{"compound": "ordered ZrS₁.₅Se₀.₅", "space_group": "Cm, #8", "method": "vdW-DF-C09", "remark": "doubtful", "electronic DOS in a window of about ±0.2 eV centered on the Fermi energy [states/eV per atom]": 0.471}
{"compound": "ZnPt₂Si₂", "space_group": "P-3m1, #164", "system": "P = 8 GPa", "method": "r2SCAN", "average volume per atom [Å³/atom]": 14.9}
{"compound": "C₄H₃OsO₄P", "space_group": "Cc, #9", "method": "M06-2X", "theoretical band gap [eV]": 6.90}
{"compound": "Ga₃CuPd₄Ce₂", "space_group": "P-4m2, #115", "method": "r2SCAN", "remark": "doubtful", "formation energy per atom [eV atom⁻¹]": -0.74}
{"compound": "Ga₂InY₂N₅", "space_group": "I4mm, #107", "method": "r2SCAN", "theoretical band gap [eV]": 0.84}
{"compound": "iridium diselenide", "space_group": "P4₂/mnm, #136", "method": "MACE-MPA-0 (machine-learned potential)", "average volume per atom [Å³/atom]": 21.3, "expt.": "IrSe2 (Pnma): volume = 19.35 Å³/atom (diffraction)"}
{"compound": "BaAl2SnO6", "space_group": "P4/mmm", "system": "at 4 GPa", "method": "PET-OMat-S (machine-learned potential)", "average volume per atom [Å³/atom]": 10.9}
{"compound": "Ag₃BrI₂", "space_group": "Imm2, #44", "method": "LDA", "B_0 [GPa]": 42}